First-principles data

KIrSe2 in R-3m | DFT (r2SCAN) | density: 7.06 g/cm³ | energy above competing phases: -12 meV/atom | cohesive energy: 4.03 eV/atom
LiV(PO4)F in P-1 | r2SCAN+U (remark: the magnetic order is undecided) | net moment: 0.25 μB/atom
HgMg$_{2}$F$_{6}$ in P$\bar{3}$1m | DFT (r2SCAN) | volume: 12.7 Å³/atom
Cu$_{3}$LiGe in P2$_{1}$/m | r2SCAN, from the optical spectrum | plasma energy of the free electrons: 6.10 eV
ZnSiAsP in Cc, carriers: electrons | full matrix elements in PBEsol, on HSE06's bands | electron mobility from full matrix elements: 630 cm²/(V s)
α-vanadium oxysulfate in P4/n, start: r²SCAN | spin-polarised G0W0@r2SCAN (with PBEsol+U's spin-orbit coupling added) | band gap by G0W0 from r2SCAN with spin-orbit coupling: 3.71 eV | splitting of the conduction edge between the spins by G0W0 from r2SCAN with spin-orbit coupling: 0.61 eV | margin from the conduction edge up to the lowest empty d level by G0W0 from r2SCAN with spin-orbit coupling: 0.00 eV
bismuth telluride iodide (BiTeI) in P3m1 | r2SCAN+rVV10 | energy of formation: -0.41 eV/atom; vs observed: formation enthalpy = -82.58 kJ/mol (298 K, EMF data of Aliev and Babanly 2008)
calcium subnitride (Ca$_{2}$N) in R$\bar{3}$m | DFT (r2SCAN) | product of λ and the phonons' mean square energy in r2SCAN, with any correction for spin-orbit coupling: 116 meV² | logarithmic mean energy of the phonons that couple in r2SCAN, with any correction for spin-orbit coupling: 28.6 meV
TiLaSbO$_{6}$ in P312 | r2SCAN, harmonic | lowest optical phonon at Γ (negative if imaginary) by r2SCAN: 109 cm⁻¹ | highest phonon at Γ without the LO shift by r2SCAN: 680 cm⁻¹ | lowest phonon among the waves that double the cell (negative if imaginary) by r2SCAN: 15 cm⁻¹ | most imaginary phonon (negative, or 0 if there is none) by r2SCAN: 0 cm⁻¹ | top of the phonon spectrum by r2SCAN: 714 cm⁻¹ | mean phonon frequency by r2SCAN: 363 cm⁻¹
In3Te in R-3m, (10-14) surface | r2SCAN+rVV10 | work function: 3.99 eV
Tb3Ga8 in C2/m | DFT (r2SCAN) | volume: 19.9 Å³/atom
MoOF3 in P21/c | HSEsol (remark: the magnetic order is undecided) | largest atomic moment: 0.39 μB | magnetisation: 0.16 T
HgAg$_{2}$GeTe$_{2}$Se$_{2}$ in C2 | hybrid DFT (HSE06) | theoretical least direct gap: 0.69 eV
Sr4Tl2N in I41/amd | DFT (r2SCAN) | density: 6.12 g/cm³ | energy above competing phases: -12 meV/atom | cohesive energy: 2.91 eV/atom | states at Fermi level: 0.45 per eV per atom
Zr$_{4}$N in Cmce | DFT (r2SCAN) | energy of formation: -0.83 eV/atom
Y3CrO6 in R-3 | DFT (r2SCAN) | bulk modulus: 161 GPa